Calculated properties

orthorhombic Cl4 Cs2 Hg1 in #62 was studied in SCAN, where its lattice constant a equals 9.876 Å, its lattice constant b equals 7.477 Å and its lattice constant c equals 13.514 Å. In the lab, it shows a = 9.773, b = 7.528, c = 13.373 Å (diffraction, on the paper's own axes).
cubic N2 O6 Sr1 in #205 (at the r²SCAN equilibrium geometry) was studied in r2SCAN with independent particles and G0W0's gap, where its electronic permittivity equals 2.43. Experimentally, it has an electronic permittivity of 2.46.
Within r2SCAN0, tetragonal Hg1 In2 Se4 in #82 is found to have a formation energy of -0.69 eV/atom.
monoclinic H1 K1 O1 in #14 was studied in vdW-DF-cx, where its volume equals 13.5 Å³/atom. Experimentally, it has a volume of 14.04 Å³/atom (diffraction).
rhombohedral Pt1 Te1 in #166 was studied in rev-vdW-DF2, where its formation energy equals -0.32 eV/atom.
tetragonal Na$_3$PS$_4$ in #114 was studied in B3LYP, where its formation energy equals -1.03 eV/atom.
Within r2SCAN+rVV10, corrected for spin-orbit coupling, orthorhombic Ba2 Bi1 In1 Se5 in #36 is found to have a computed least direct gap of 1.52 eV.
Within SCAN, normal spinel MgAl$_2$O$_4$ is found to have a lattice constant a of 8.063 Å. As measured, MgAl2O4 (Fd-3m) has a = 8.084 Å (spinel).
Within vdW-DF3-opt2, Be2SiO4 in R-3 is found to have a computed least direct gap of 5.82 eV. Experimentally, it has a band gap of 8.5 eV (single crystal, 300 K, estimate from VUV reflection and luminescence excitation spectra).
Within BLYP, orthorhombic Cl2 Hg1 in #62 (remark: it relaxed far from the starting structure) is found to have a volume of 63.9 Å³/atom. In the lab, it shows a volume of 27.37 Å³/atom (diffraction).
δ′-LiAl3 in Pm-3m was studied in LAK, where its lattice constant a equals 3.985 Å. Experimentally, it has a = 4.01 Å (δ' (L1_2), precipitate in Al-Li alloys).
Within LAK, NiSO4·H2O in C2/c (remark: in its own antiferromagnetic order) is found to have a magnetic moment of 0.00 μB/atom.